With r²SCAN+D3, we obtain for cubic zinc disulfide (ZnS₂) [Pa3̄, #205] a unit-cell edge length a of 5.912 Å. Experiment gives it a = 5.954 Å.

With revPBE+D3, we obtain for hexagonal Al₃Pd₂Sm [P6/mmm, #191] a unit-cell edge length a of 5.342 Å and a unit-cell edge length c of 4.178 Å. Measurements on Al3Pd2Sm (P6/mmm) find a = 5.413, c = 4.2 Å (diffraction).

With BLYP, we obtain for tetragonal MnPb₂O₄ [P4̄2₁c, #114] a unit-cell edge length a of 13.356 Å and a unit-cell edge length c of 5.277 Å. Experimentally, it has a = 12.773, c = 5.142 Å (diffraction).

With BLYP, we obtain for orthorhombic osmium sesquisilicide (Os₂Si₃) [Pbcn, #60] a unit-cell edge length a of 11.448 Å, a lattice parameter b of 9.111 Å and a unit-cell edge length c of 5.718 Å. Experimentally, it has a = 11.094, b = 8.927, c = 5.551 Å (diffraction, on the paper's own axes).